Within r2SCAN, FeCaOSe [Cmc2_1, #36] is found to have a bulk elastic modulus of 65 GPa. NaGe2VO6 [C2/c] was studied in r²SCAN+U, where its bulk elastic modulus equals 98 GPa. Within r2SCAN, Ag8Pt [I4/mmm, #139] is found to have a bulk elastic modulus of 117 GPa. Co4SrB4 [P4_2/n, #86] was studied in r2SCAN, where its bulk elastic modulus equals 199 GPa. Within r2SCAN, HfMnSi [Pnma] is found to have a bulk elastic modulus of 137 GPa. V2TiC3 [Immm, #71] was studied in r2SCAN, where its bulk elastic modulus equals 302 GPa. Experimentally, FeSi (Pm-3m) has a bulk modulus of 225 GPa (powder, experimental equation of state to 67 GPa). Within r2SCAN, CsCl-type FeSi is found to have a bulk elastic modulus of 271 GPa. Within r²SCAN+rVV10, Lu2Se2S [Fddd] is found to have a bulk elastic modulus of 53 GPa. Within r2SCAN, IrTiO4 [Cmmm, #65] is found to have a bulk elastic modulus of 264 GPa. Within r²SCAN+rVV10, MnLiO4 [P2_1/c, #14] (without spin polarization) is found to have a bulk elastic modulus of 40 GPa. Cs2TeS4 [C2/m, #12] was studied in r²SCAN+rVV10, where its bulk elastic modulus equals 21 GPa. Within r2SCAN, Cd2ZnO3 [Imm2] is found to have a bulk elastic modulus of 119 GPa.